Calculated properties

| compound | space group | method | result | expt. |
|---|---|---|---|---|
| AlB2-type B$_{2}$Hf | - | SCAN | atomic volume 9.7 Å^3/atom | volume = 9.90 Å³/atom (diffraction) |
| Al$_{3}$BP$_{4}$ | #215 | PET-OMAD-S (machine-learned potential) | formation enthalpy -0.39 eV/atom | - |